Calculated properties

orthorhombic SbSBr (antimony sulfobromide) (No. 62) by SevenNet-0+D3(BJ) (machine-learned potential) → cell volume per atom 25.6 Å^3/atom [experiment: volume 26.18 Å³/atom (diffraction)]
monoclinic MnBr2 (manganese(II) bromide) (No. 12) by DFT-LDA → cell volume per atom 24.4 Å^3/atom
monoclinic Mn2IrCo (No. 12) by DFT (PBEsol) (remark: not the ground state) → cell volume per atom 11.3 Å^3/atom
tetragonal ordered PbHf0.5Ti0.5O3 (No. 123) by DFT (PBEsol) → cell volume per atom 12.9 Å^3/atom
rhombohedral ordered Cd0.5Zn0.5Se (No. 160) by DFT-LDA → cell volume per atom 24.2 Å^3/atom
HfZr3S8 (C2/c) by DFT (PBE) → cell volume per atom 21.0 Å^3/atom
trigonal RuRhNi (No. 156) by PET-OMat-S (machine-learned potential) → cell volume per atom 13.0 Å^3/atom
PbFCl-type zirconium oxysulfide by MACE-MPA-0 (machine-learned potential) → cell volume per atom 13.9 Å^3/atom [experiment: ZrOS (P213): volume 15.40 Å³/atom (diffraction)]
orthorhombic ordered Sn0.3Ge0.3Si0.4 (No. 44) by DFT (PBE) → cell volume per atom 25.7 Å^3/atom
monoclinic ordered SnS1.5Se0.5 (No. 8), (100) in-plane biaxial strain of +0.75% by PBE+D3(BJ) → cell volume per atom 23.5 Å^3/atom
orthorhombic FeCoB (No. 69), (100) in-plane biaxial strain of -0.8% by DFT (PBEsol) → cell volume per atom 8.4 Å^3/atom
InBN2 (P3m1) by MACE-MPA-0 (machine-learned potential) → cell volume per atom 10.6 Å^3/atom